Sr2Cu2CoO2S2 in I4/mmm by DFT-r2SCAN -> average volume per atom 15.5 Å³/atom [lab value: volume = 15.68 Å³/atom (diffraction)]
Mo$_7$Al$_6$B$_{28}$ in No. 175 by DFT-r2SCAN -> net spin moment 0.00 Bohr magnetons per atom